DFT results

formula; symmetry; system; measured; theory; result
PdWZr6; I4/mmm; -; -; r2SCAN; calculated band gap 0.00 eV
MgSb2O6; P-31m; -; MgSb2O6 (P42/mnm): volume = 10.97 Å³/atom (diffraction); PBEsol; volume 11.8 Å³ per atom
bismuth selenobromide (BiSeBr); P63mc; -; -; r²SCAN+D3(BJ); volume 31.7 Å³ per atom
TiSi4C5; R3m; -1% uniaxial deformation along [1-100]; -; r2SCAN; mean electron effective mass 0.52 electron masses